DFT results

1. TaNbN2 in Imm2, +1% uniaxial strain along [001]: AM05 V/N 11 Å^3/atom
2. rhombohedral C5NbTa2Ti2 in #160, -3% uniaxial deformation along [1-100]: PET-OMat-S (machine-learned potential) V/N 11 Å^3/atom
3. hexagonal nickel monosulfide: DFT-r2SCAN V/N 13 Å^3/atom [experiment: volume = 13.71 Å³/atom (300 K, diffraction)]
4. rhombohedral IGZO in #160, -1% isotropic strain within the (0001) plane: DFT-PBEsol V/N 12 Å^3/atom
5. rhombohedral Al3FeSc2 in #166: PET-OMat-S (machine-learned potential) V/N 17 Å^3/atom
6. hexagonal As3GaIn2 in #186: DFT (LDA) V/N 26 Å^3/atom
7. trigonal AsIn2Sb in #156, external pressure of 3 GPa: AM05 V/N 30 Å^3/atom
8. WGeV in I4mm: DFT-PBE V/N 15 Å^3/atom
9. cubic GaSiV6 in #200, -1.5% isotropic strain within the (001) plane: PET-MAD-S 1.6 (machine-learned potential) V/N 13 Å^3/atom
10. tetragonal F12Mn3Rb in #87: PBE+U V/N 13 Å^3/atom
11. tetragonal Al2Cu in #123: EAM (force field) V/N 15 Å^3/atom [experiment: Al2Cu (I4/mcm): volume = 14.96 Å³/atom (diffraction)]
12. monoclinic Al3GaN4 in #6, -1% isotropic strain within the (010) plane: MACE-MPA-0+D3(BJ) (machine-learned potential) V/N 11 Å^3/atom